Calculated properties

cubic Li$_3$Sb in Fm$\bar{3}$m / PBEsol+D3(BJ) / V/N: 15.9 Å3/atom; vs experiment: volume = 17.64 Å³/atom (diffraction)